Benchmark for PrNb3O9 (P21/c)

Volume. Calculations give 13.02 Å³/atom with DFT (r2SCAN). Experiment gives 12.84 Å³/atom (293 K, diffraction).